Simulation summary

[DFT-r2SCAN] Cr2CN (P-6m2), superlattice, 1/1 stacking: density = 6.602 g cm⁻³, mean NN distance = 2.024 Å, lattice parameter a = 2.702 Å, lattice constant c = 5.170 Å, mean N–neighbor distance (6 nearest neighbors) = 2.023 Å, mean C–neighbor distance (6 nearest neighbors) = 2.029 Å
[DFT-r2SCAN] ZnHfO3 (R3c): directionally averaged hole effective mass (harmonic mean) = 2.885 m0
[DFT-r2SCAN] Sc4Au2TlCd (P4/mmm), superlattice, 2/2 stacking (remark: doubtful: the k-mesh, or the interpolation on it, may be too coarse): lattice parameter a = 3.393 Å, lattice constant c = 29.04 Å
[PET-MAD-S 1.6 (machine-learned potential)] ReSSe (F-43m): enthalpy of formation = -0.6 eV per atom
[BEEF-vdW] ZrVTe4 (P-3m1), 1 + 1 superlattice: magnetization M = 0.2 μB per atom
[DFT-HSE06] calcium oxide (CaO): calculated bandgap = 5.3 eV [expt.: band gap = 7.0 eV (NaCl type, approximate value)]
[MS-B86bl] A15 vanadium-gallium: magnetization M = 0.3 μB per atom
[DFT-HSE06] BaMgBiH (P4/nmm): effective mass of electrons = 0.32 m0
[DFT-HSE06] VCoSiGe (P2_1/m), superlattice, 2/2 stacking: cell volume per atom = 13 Å³ per atom
[HSE12] CaZnP (C2/m): calculated bandgap = 1.4 eV
[DFT-r2SCAN] VCoIrSi3 (R3m), superlattice, 2/2 stacking: enthalpy of formation = -0.5 eV per atom
[DFT-HSE06] BaLaCuS3 (P2_1/m): cell volume per atom = 26 Å³ per atom
[DFT-PBEsol] platinum diselenide (PtSe2) (Pa-3): cell volume per atom = 19 Å³ per atom [expt.: PtSe2 (P-3m1): volume = 20.18 Å³/atom (diffraction)]
[PET-OMAD-S (machine-learned potential)] Ti2GaN (P63/mmc): cell volume per atom = 13 Å³ per atom
[DFT-r2SCAN] beta-cristobalite silica (I-42d) (remark: doubtful: two programs disagree under PBEsol): directionally averaged hole effective mass (harmonic mean) = 3.235 m0
[HSE03] Ti2Si (I4/mcm): calculated bandgap = 0.0 eV